Simulation summary

* CsRbCl₂ (P4/mmm, No. 123), biaxially strained by -1% in the (001) plane: GGA-PBE unit-cell edge length a 4.062 Å, cell length c 8.248 Å, volumetric mass density 3.530 g/cm3, nearest-neighbor distance averaged over all atoms 3.511 Å, shortest Cl nearest-neighbour distance 3.486 Å, longest Cl bond length in the first coordination shell 4.296 Å
* TaNbS₂Te₂ (P-6m2, No. 187), biaxially strained by -3% in the (0001) plane: PBE+D3(BJ) unit-cell edge length a 3.342 Å, cell length c 12.72 Å, volumetric mass density 8.006 g/cm3, nearest-neighbor distance averaged over all atoms 2.624 Å, shortest Te nearest-neighbour distance 2.778 Å, longest Te bond length in the first coordination shell 2.778 Å
* NaFe5Ta4O18 (Cm): PBE+U unit-cell edge length a 5.043 Å, lattice parameter b 23.03 Å, cell length c 5.413 Å, conventional unit-cell parameter β 90.40 °
* Rb4PtPdF12 (R-3m), at 6 GPa: GGA-PBE unit-cell edge length a 5.793 Å, cell length c 28.38 Å, volumetric mass density 5.262 g/cm3, nearest-neighbor distance averaged over all atoms 2.157 Å, shortest F nearest-neighbour distance 1.932 Å, longest F bond length in the first coordination shell 1.962 Å
* Sn₃Si₅ (Cm, No. 8), -3.6% uniaxial strain parallel to [100]: LDA unit-cell edge length a 25.89 Å, lattice parameter b 4.089 Å, cell length c 7.233 Å, volumetric mass density 4.322 g/cm3, nearest-neighbor distance averaged over all atoms 2.432 Å, shortest Sn nearest-neighbour distance 2.500 Å
* 24R-carborundum (R3m, No. 160), biaxially strained by +2.4% in the (10-10) plane: GGA-PBE unit-cell edge length a 3.097 Å, cell length c 62.18 Å, volumetric mass density 3.046 g/cm3, nearest-neighbor distance averaged over all atoms 1.903 Å, shortest C nearest-neighbour distance 1.902 Å, longest C bond length in the first coordination shell 1.944 Å [measured: unstrained SiC (21R, R3m): a = 3.08, c = 52.89 Å; unstrained SiC (phase not stated): density 3.21 g/cm³ (pore-free)]
* monoclinic hafnium(IV) oxide (P2₁/c, No. 14): GGA-PBE unit-cell edge length a 5.146 Å, lattice parameter b 5.197 Å, cell length c 5.338 Å, volumetric mass density 9.933 g/cm3, nearest-neighbor distance averaged over all atoms 2.079 Å, conventional unit-cell parameter β 99.60 ° [measured: a = 5.116, b = 5.172, c = 5.295 Å (on the paper's own axes), density 10.3 g/cm³ (monoclinic, powder)]
* Hf₂TaS₅Se (P3m1, No. 156): PBE+D3(BJ) unit-cell edge length a 3.527 Å, cell length c 17.45 Å, volumetric mass density 6.867 g/cm3, nearest-neighbor distance averaged over all atoms 2.526 Å, shortest Ta nearest-neighbour distance 2.492 Å, longest Ta bond length in the first coordination shell 2.620 Å
* Cu2PdSn (P21/m), +1% biaxial strain in the (001) plane: r²SCAN unit-cell edge length a 4.847 Å, lattice parameter b 4.495 Å, cell length c 5.472 Å, volumetric mass density 9.814 g/cm3, nearest-neighbor distance averaged over all atoms 2.620 Å, shortest Pd nearest-neighbour distance 2.719 Å
* Li₆Hf₂O₇ (C2/c, No. 15), -2.4% uniaxial strain parallel to [100]: GGA-PBE unit-cell edge length a 10.18 Å, lattice parameter b 6.021 Å, cell length c 10.22 Å, volumetric mass density 5.501 g/cm3, nearest-neighbor distance averaged over all atoms 1.994 Å, shortest Hf nearest-neighbour distance 2.030 Å [measured: Li6Hf2O7 (C2/c): a = 10.416, b = 5.968, c = 10.159 Å (powder X-ray diffraction, on the paper's own axes)]
* BaSrZrNbO6 (F-43m): GGA-PBEsol unit-cell edge length a 8.195 Å, volumetric mass density 6.097 g/cm3, nearest-neighbor distance averaged over all atoms 2.196 Å, shortest Sr nearest-neighbour distance 2.897 Å, longest Sr bond length in the first coordination shell 2.897 Å
* TiW2NbSi4 (Pmm2), +1.6% uniaxial strain along [100]: GGA-PBE unit-cell edge length a 3.064 Å, lattice parameter b 7.728 Å, cell length c 5.186 Å, volumetric mass density 8.394 g/cm3, nearest-neighbor distance averaged over all atoms 2.580 Å, shortest Si nearest-neighbour distance 2.552 Å
* W₈CoNiSi₂ (P422, No. 89): GGA-PBEsol unit-cell edge length a 5.906 Å, cell length c 4.834 Å, volumetric mass density 16.19 g/cm3, nearest-neighbor distance averaged over all atoms 2.480 Å
* Au2PbPSb (Amm2), +2.4% uniaxial strain along [010]: GGA-PBEsol unit-cell edge length a 11.89 Å, lattice parameter b 3.604 Å, cell length c 11.97 Å, volumetric mass density 9.761 g/cm3, nearest-neighbor distance averaged over all atoms 2.487 Å, shortest Sb nearest-neighbour distance 2.497 Å
* HfSnSe₄, nanosheet, -2% uniaxial strain along the shortest lattice vector: GGA-PBE unit-cell edge length a 3.678 Å, lattice parameter b 6.804 Å, nearest-neighbor distance averaged over all atoms 2.694 Å, distance between the outermost atomic planes 3.219 Å, shortest Se nearest-neighbour distance 2.676 Å, longest Se bond length in the first coordination shell 2.817 Å
* VSnSe₄, nanosheet: GGA-PBEsol unit-cell edge length a 3.479 Å, lattice parameter b 6.566 Å, nearest-neighbor distance averaged over all atoms 2.525 Å, distance between the outermost atomic planes 3.121 Å
* InGaAl₂N₄ (Cm, No. 8): GGA-PBE unit-cell edge length a 12.01 Å, lattice parameter b 3.248 Å, cell length c 11.31 Å, volumetric mass density 5.022 g/cm3, nearest-neighbor distance averaged over all atoms 1.939 Å, conventional unit-cell parameter β 118.0 °
* Sr₃HfTi₂O₉ (P4/mmm, No. 123), +1.2% uniaxial strain parallel to [001]: r²SCAN unit-cell edge length a 3.984 Å, cell length c 12.03 Å, volumetric mass density 5.920 g/cm3, nearest-neighbor distance averaged over all atoms 2.136 Å, shortest O nearest-neighbour distance 1.946 Å, longest O bond length in the first coordination shell 2.106 Å
* CrTaS₄ (P-6m2, No. 187), at a pressure of 0.5 GPa: rev-vdW-DF2 unit-cell edge length a 3.187 Å, cell length c 11.95 Å, volumetric mass density 5.707 g/cm3, nearest-neighbor distance averaged over all atoms 2.387 Å
* Co₃Ni₂Si₁₀ (Immm, No. 71), biaxially strained by -1% in the (001) plane: r²SCAN unit-cell edge length a 3.726 Å, lattice parameter b 5.275 Å, cell length c 19.00 Å, volumetric mass density 5.113 g/cm3, nearest-neighbor distance averaged over all atoms 2.275 Å, shortest Ni nearest-neighbour distance 2.291 Å
* InGaAlN₃ (Cmc2₁, No. 36): GGA-PBEsol unit-cell edge length a 3.257 Å, lattice parameter b 17.07 Å, cell length c 5.308 Å, volumetric mass density 5.707 g/cm3, nearest-neighbor distance averaged over all atoms 1.936 Å, shortest In nearest-neighbour distance 2.111 Å
* wurtzite aluminium nitride (P6₃mc, No. 186), +1% uniaxial strain parallel to [0001]: GGA-PBE unit-cell edge length a 3.123 Å, cell length c 5.067 Å, volumetric mass density 3.181 g/cm3, nearest-neighbor distance averaged over all atoms 1.904 Å, shortest Al nearest-neighbour distance 1.904 Å, longest Al bond length in the first coordination shell 1.923 Å [measured: unstrained AlN (P63mc): density 3.3 g/cm³ (ceramic, AlN > 97%); unstrained AlN (wurtzite, P63mc): a = 3.11, c = 4.97 Å]
* HfGe₂Si₃N₈ (Cm, No. 8), +1.6% uniaxial strain parallel to [001]: GGA-PBEsol unit-cell edge length a 9.960 Å, lattice parameter b 5.774 Å, cell length c 5.881 Å, volumetric mass density 6.274 g/cm3, nearest-neighbor distance averaged over all atoms 1.871 Å, shortest Hf nearest-neighbour distance 2.066 Å
* MoCr₂Si₆ (C222, No. 21), biaxially strained by +0.5% in the (010) plane: GGA-PBEsol unit-cell edge length a 4.494 Å, lattice parameter b 7.685 Å, cell length c 6.438 Å, volumetric mass density 5.504 g/cm3, nearest-neighbor distance averaged over all atoms 2.475 Å, shortest Cr nearest-neighbour distance 2.455 Å